Simulation summary

When a 2D slab of Fe2AsI is calculated with HSE03, the largest spin moment on one atom is 3.195 μB.
We ran PBE on NiCO3 [R-3c] (remark: not the ground state) and found that its largest spin moment on one atom is 1.618 μB. As measured, it has an ordered moment of 1.9 μB (for Ni, at 4.5 K, by neutron diffraction, on a powder).
When BaMn2Sb2 [#139] is calculated with LDA, the largest spin moment on one atom is 3.755 μB. In the lab, BaMn2Sb2 (I4/mmm) shows an ordered moment of 3.83 μB (tetragonal ThCr2Si2-type, single crystal, for Mn, 6 K, single-crystal neutron diffraction).
We ran PBE on AuBe5-type ZrNi5 [F-43m] and found that its largest spin moment on one atom is 0.279 μB.
We ran PBE on MgNiF4(100) surface [#65] (6.6 Å slab) and found that its largest spin moment on one atom is 1.628 μB.
When CuNi2O4 [#227] is calculated with PBEsol, the largest spin moment on one atom is 0.277 μB.
We ran LDA on ScLaBiFeO6 [#146] (remark: not the ground state) and found that its largest spin moment on one atom is 4.067 μB.
We ran r²SCAN+rVV10 on CrOBr (chromium oxybromide) [#59] and found that its largest spin moment on one atom is 2.927 μB.
When Sb substituting for Se in Janus SnSSe (+0.75% (0001) epitaxial strain, dopant fraction 1/9) is calculated with HSE03, the largest spin moment on one atom is 0.268 μB.
When the (100) surface plane of LiCoPO4 (lithium cobalt phosphate) [#82] (7.1 Å slab) is calculated with WC, the largest spin moment on one atom is 2.590 μB.
When a 2D slab of CdCl2-type cobalt chloride [#166] (1 layer thick) is calculated with LDA (VWN), the largest spin moment on one atom is 2.487 μB.
We ran r2SCAN on NiCuO4(110) surface [#74] (4.0 Å slab) and found that its largest spin moment on one atom is 0.371 μB.